Task: estimate the HSE06@PBE result for CaC2-I in I4/mmm.
Answer: calculated bandgap energy 2.6 eV

As measured, KI (Fm-3m) has a band gap of 6.2 eV (rocksalt).
Task: estimate the PBE0@PBE result for KI in Fm-3m.
Answer: calculated bandgap energy 5.7 eV

Task: estimate the DFT-PBEsol result for MgZnO2 in P-6m2 (-3% biaxial strain in the (0001) plane, other dimensions held).
Answer: effective mass of electrons 0.26 m_e

Task: estimate the DFT (LDA) result for CuNiAl2 in Fm-3m.
Answer: elastic modulus C44 122.2 GPa, Hill-averaged Poisson ratio 0.316, polycrystalline longitudinal elastic wave velocity v_l 6.506 km/s, polycrystalline transverse sound velocity 3.378 km/s and elastic Debye temperature θ_D 493.3 K